First-principles data

At the r²SCAN level, LaHf2Ir2 [I4/mmm, tetragonal] shows a mean atomic volume of 22.4 Å³/atom.
At the r²SCAN level, Ti4Mo [I4/m] shows a mean atomic volume of 16.9 Å³/atom.
According to r2SCAN+rVV10, C14H17BrN2 [P21, monoclinic] has a mean atomic volume of 9.6 Å³/atom.
According to r²SCAN, Ba3Pd4P4 [C2/m, monoclinic] has a mean atomic volume of 21.8 Å³/atom.
According to r2SCAN+rVV10, Y8Sn3Te4S [R-3m, rhombohedral] has a mean atomic volume of 28.6 Å³/atom.
According to r²SCAN, MgCu3 [Pm-3m, cubic] has a mean atomic volume of 12.9 Å³/atom.
At the r²SCAN level, RhF3 [Fd-3m, cubic] shows a mean atomic volume of 16.9 Å³/atom. As measured, RhF3 (R-3c) has a volume of 11.64 Å³/atom (diffraction).
At the r²SCAN level, Ba2Mg5In3 [Ibam, orthorhombic] shows a mean atomic volume of 30.2 Å³/atom.